Benchmark for Te (P3121)

Highest zone-center phonon (calculated without LO-TO splitting): calculated: optB88-vdW 126.1 cm⁻¹; rSCAN 141.4 cm⁻¹; LDA 124.2 cm⁻¹; HSE06 157.4 cm⁻¹; PET-MAD-S 1.6+D3(BJ) (machine-learned potential) 135.7 cm⁻¹; PET-OMAD-S (machine-learned potential) 131.8 cm⁻¹; PET-OMat-S (machine-learned potential) 133.3 cm⁻¹; PBEsol 125.7 cm⁻¹; r2SCAN 142.3 cm⁻¹; RPBE 123.2 cm⁻¹ | lab: 141 cm⁻¹ (Raman at room temperature); 142 cm⁻¹ (crystalline tellurium, Raman scattering)
Volume: calculated: RPBE 38.59 Å³/atom; r2SCAN 36.16 Å³/atom; LDA 31.05 Å³/atom; PET-OMat-S+D3(BJ) (machine-learned potential) 32.74 Å³/atom; PET-MAD-S 1.6+D3(BJ) (machine-learned potential) 34.88 Å³/atom; SCAN 33.69 Å³/atom; HSE06 36.3 Å³/atom; PBEsol 32.03 Å³/atom; BLYP 41.5 Å³/atom; PBE 33.99 Å³/atom; r²SCAN+D3(BJ) 34.15 Å³/atom; TPSSh 35.18 Å³/atom; PET-OMat-S (machine-learned potential) 35.19 Å³/atom; r²SCAN-L 36.64 Å³/atom | lab: 33.99 Å³/atom (diffraction); 34.00 Å³/atom (diffraction)
Cohesive energy: calculated: r2SCAN 2.27 eV/atom; AFQMC on cohesion (with the RPA's size correction) 2.38 eV/atom | lab: 47 kcal/mol, or 2.04 eV per atom; 196.6 kJ/mol, or 2.038 eV per atom (sublimation enthalpy at 298 K); 199 kJ/mol, or 2.06 eV per atom (enthalpy of atomization); 2 eV per atom